Simulation summary

DFT (r2SCAN) predicts that In substituting for Al in wurtzite AlN [P63mc] (1 in 18) has an a-axis length of 3.128 Å, a length of lattice vector c of 5.022 Å, an average distance from the dopant site to its 4 nearest neighbors of 2.102 Å and a relative variation of the volume per atom of 2.468 %.
PET-OMAD-S (machine-learned potential) gives fluorite-type PtSn$_2$ (111) [#225] (3.8 Å thick layer) a surface energy σ of 0.68 J/m^2.
DFT (PBEsol) predicts that As1 B1 In1 P1 (11-20) [#156] (7.4 Å thick layer) has a valence band maximum below the vacuum level of 4.89 eV.
DFT (LDA) gives Co2 Hf1 In1 Sc1 [#65] an enthalpy of formation of -0.42 eV per atom.
MACE-MPA-0 (machine-learned potential) predicts that Al3 As2 Ga1 In1 P3 [#6] has a speed of sound (longitudinal, polycrystalline) of 5.980 km s⁻¹, an aggregate shear-wave velocity V$_S$ of 3.179 km s⁻¹ and a Debye characteristic temperature from elastic data of 372.5 K.
DFT (PBE) predicts that Al3 As1 Sb2 (11-20) [#156] (8.5 Å thick layer) (remark: doubtful: it includes the strain energy of another functional's geometry) has a surface energy σ of 0.56 J/m^2.
optB88-vdW gives the (010) surface of GeSc2Se2Te2 [Imm2] (8.6 Å film) a theoretical E$_g$^dir of 0.815 eV.
DFT (PBEsol) gives the (010) surface of Pb2SeTe [Pmc21] (7.5 Å film) a mean nearest-neighbour (NN) spacing of 2.905 Å, a separation of the film's two opposite outermost atomic planes of 6.809 Å and a minimum atomic pair distance r$_{min}$ of 2.802 Å.
DFT (PBE) gives Al2 C1 Te1 (11-20) [#160] (7.3 Å thick layer) a valence band maximum below the vacuum level of 4.69 eV.
r2SCAN+D3(BJ) predicts that neutral $\mathrm{P_{i}}$ in gallium(III) phosphide (GaP) [#166] (supercell size: 28 atoms, chemical potential limit: Ga-rich) (remark: doubtful: it includes the strain energy of another functional's geometry) has a defect formation energy of 3.83 eV.
DFT (PBE) predicts that a (100)-oriented slab of ordered Hf$_{0.5}$Zr$_{0.5}$Si (ca. 11 Å thick, in the ordered crystal's own setting, outermost Zr sites occupied by Ta) has a work function Φ of 4.13 eV.
DFT (LDA) gives a freestanding sheet of silicon carbide (SiC) [#187] (1L) a valence band maximum below the vacuum level of 5.27 eV. Measurements on SiC (phase not stated) find an ionisation energy of 6.5 eV (approximate value).
DFT (PBEsol) gives Ga5AlSb6 [P3m1] a theoretical energy gap between occupied and unoccupied states of 0.129 eV.
DFT (PBE) predicts that ordered BaSi$_{1.25}$Ge$_{0.75}$ [#5] (remark: doubtful: it includes the strain energy of another functional's geometry) has an enthalpy of formation of -0.35 eV per atom.
DFT (PBE) predicts that Hg1 Mg1 S6 Si2 [#146] has a theoretical band gap E$_g$ of 1.43 eV.
DFT (PBE) predicts that Co1 Ge2 Ni1 (010) [#26] (11.9 Å thick layer) has a mean nearest-neighbour (NN) spacing of 2.330 Å, a separation of the film's two opposite outermost atomic planes of 10.49 Å and a minimum atomic pair distance r$_{min}$ of 2.294 Å.
PBE0@PBE predicts that C2 Hf1 Si1 (11-20) [#160] (6.6 Å thick layer) has a theoretical E$_g$^dir of 2.356 eV.
DFT (PBEsol) predicts that ordered Sc$_{0.8}$Al$_{0.2}$N (010) [#71] (6.6 Å thick layer) has a theoretical band gap E$_g$ of 0.38 eV.
PET-OMat-S (machine-learned potential) predicts that MnP-type iron monophosphide (100) [#62] (5.1 Å thick layer) (remark: not the ground state) has a surface energy σ of 2.28 J/m^2.
DFT (LDA) predicts that a (001)-oriented slab of nickel hydride (NiH) (≈9 Å thick, Ni → V substitution at the outermost Ni sites) has an electronic DOS in a window of about ±0.2 eV centered on the Fermi energy of 0.681 states/eV per atom.
DFT (PBEsol) gives $\mathrm{Au_{Pt}}$ in Ir3 Pt1 [#59] (25% Au doping) an a-axis length of 2.738 Å, a unit-cell parameter b of 3.848 Å, a length of lattice vector c of 10.95 Å, an average distance from the dopant site to its 12 nearest neighbors of 2.755 Å and a relative variation of the volume per atom of 0.746 %.
DFT (r2SCAN) predicts that α-molybdenum diboride has a V/N of 8.8 Å3/atom. Measurements on it find a volume of 8.36 Å³/atom (diffraction).
PET-OMat-S (machine-learned potential) gives Ga6 N5 P1 [#157] a V/N of 13.0 Å3/atom.
DFT (r2SCAN) gives As3 In6 P2 Sb1 [#8] an enthalpy of formation of -0.34 eV per atom.
PBE+D3(BJ) predicts that neutral $\mathrm{V_{Ge}}$ in Ge1 N4 Si2 [#11] (pure-element reservoirs, 28-atom supercell) (remark: doubtful: it includes the strain energy of another functional's geometry) has a defect formation energy of 8.67 eV.
DFT (PBE) gives CdO [F-43m] a V/N of 16.8 Å3/atom. As measured, CdO (Fm-3m) has a volume of 12.94 Å³/atom (diffraction).
DFT (LDA) predicts that neutral $\mathrm{V_{Mo}}$ (site 4 of 4) in ordered MoS$_{0.25}$Te$_{1.75}$ [#156] (pure-element reservoirs, 36-atom supercell) (remark: doubtful: it includes the strain energy of another functional's geometry) has a defect formation energy of 3.44 eV.
rVV10 predicts that a freestanding sheet of matlockite-type bismuthyl bromide (1L) has an enthalpy of formation of -1.32 eV per atom.
optB88-vdW gives the (110) surface of Fe2PtNi [Pmmm] (6.3 Å film) a magnetization M of 1.69 μB/atom.
hybrid DFT (HSE06) predicts that a neutral P vacancy (next to 2 Al and 2 Ga) in Ga4AlP5 [Imm2] (30-atom cell) has a theoretical largest gap near E$_F$ of 1.045 eV and a theoretical energy gap between occupied and unoccupied states of 0.000 eV.
HSE06@PBE gives the (010) facet of sodium bismuth sulfide (NaBiS$_2$) [#43] (8.7 Å thick layer) a valence band maximum below the vacuum level of 5.03 eV.
DFT (r2SCAN) gives $\mathrm{Pb_{In}}$ in a sheet of ordered In$_{0.5}$Ga$_{0.5}$Se (1-in-9 replacement) (remark: doubtful) a CBM depth below vacuum of 4.80 eV.